Calculated properties

PBE+D3 gives the (100) surface of GaAlSb2 (P-4m2) (10.9 Å film) an electron affinity of 4.1 eV.
PBE+D3(BJ) predicts that a sheet of ordered BiSbS1.5Te1.5 (No. 12) (N = 2 layers) has an electron effective mass of 0.12 electron masses.
PBE+D3(BJ) gives a sheet of epsilon-GaSe (N = 4 layers) a mean distance to the nearest neighbour of 2.461 Å, a height between the outermost atoms of 28.60 Å and a mean spacing of the layers of 7.930 Å.
HSE06@PBE predicts that an ordered Sn0.5Ge0.5N(010) slab (No. 46) (slab thickness = 7.7 Å) has a calculated band gap of 2.0 eV.
PBEsol gives ZrWTe8 (No. 89) a lattice constant a of 6.479 Å, a lattice constant c of 6.890 Å, a density of 7.439 g/cm³, a mean distance to the nearest neighbour of 2.844 Å and a mean distance from W to its 8 nearest neighbours of 2.833 Å.
LDA gives In3Al3SbP2As3 (No. 157) a hole mass (harmonic mean over directions) of 0.101 m_e.
MACE-MPA-0 (machine-learned potential) predicts that body-centered cubic Ag3PO4 has a volume of 14 Å³ per atom. Experiment gives it a volume of 13.68 Å³/atom (diffraction).
PBE predicts that a NiAs-type MnSb(10-10) slab (No. 194) (slab thickness = 7.1 Å) has a density of states within about 0.2 eV of the Fermi level of 0.597 states/eV per atom, a spin polarisation near the Fermi level of 8.97 % and a largest spin moment on one atom of 3.422 μB.
PBE gives a Mg2PCl(11-20) slab (No. 187) (slab thickness = 13.4 Å) an ionization energy of 4.9 eV.
Stillinger-Weber (force field) gives ordered CdS0.8Te0.2 (No. 160) an elastic constant C44 of 32.24 GPa.
PBEsol gives Li2HfVO4 (No. 123) a density of states within about 0.4 eV of the Fermi level of 0.263 states/eV per atom, a spin polarisation near the Fermi level of 44.20 % and a largest spin moment on one atom of 1.697 μB.
vdW-DF-cx gives a sheet of GaS an ionization energy of 6.2 eV.
RPBE predicts that β-Sn (No. 141) has a density of states within about 0.2 eV of the Fermi level of 0.520 states/eV per atom and a mean Fermi velocity of 12.10 10⁵ m/s.
PBE gives NaBiF4 (R-3m) a volume of 16 Å³ per atom.
PBEsol predicts that VGe2Sb (R3m) has a formation energy of 0.2 eV per atom.
r2SCAN predicts that an ordered In0.75Ga0.25As0.5Sb0.5(010) slab (No. 8) (slab thickness = 8.8 Å) has a surface energy of 0.5 J/m².